Simulation summary

Formula  Space group  Theory  Atomic volume [Å3/atom]  measured
Ag3TaO4  C2/c  r²SCAN  14.9  -
GeTe  No. 138  r²SCAN  30.4  GeTe (Fm-3m): volume = 26.81 Å³/atom (diffraction)
CrSn2O4(PO4)2  No. 14  r²SCAN+rVV10  13.1  -
SnGe3(SeO3)8  No. 2  r²SCAN+rVV10  14.3  -
Ni4In2RhRuO12  No. 1  r²SCAN  10.1  -
Th(CO3)(OH)2  No. 4  r²SCAN+rVV10  9.5  -
Na3HgRu4O12  R3  HSE  12.4  -
Rb2CuSbSe4  I-4  HSE  32.3  -
Cu6Ge5O14(CO4)  No. 1  r²SCAN+U  16.1  -
MgIr2Sn2  No. 164  r²SCAN  18.8  -
InGa7O11F2  No. 12  r²SCAN+rVV10  10.9  -
HfTe4  Cccm  r²SCAN+rVV10  34.2  -
MnAl  No. 51  r²SCAN  14.0  -
CuSeO4  No. 2  r²SCAN+U+rVV10  11.8  -
Sb2Te3  No. 62  r²SCAN+D4  34.1  Sb2Te3 (R-3m): volume = 31.97 Å³/atom (302 K, diffraction)
CaLaBiO2F4  P3m1  PBE0  15.1  -
YIr(CN)4  I4/m  r²SCAN  17.1  -
KIn3As2Se2  I-4m2  r²SCAN+rVV10  28.9  -
Mo7Si15BAsO48  No. 1  r²SCAN+U  12.0  -
LiRh2O4  P2/m  r²SCANh  10.8  -
Na3Bi2SbSe6  No. 12  r²SCAN+rVV10  26.0  -
NaSr4SiS4  No. 50  r²SCAN  26.9  -
NaPtAsS2  No. 29  rev-vdW-DF2  20.7  -
Mg4Al15Si13N35  No. 156  r²SCAN  10.8  -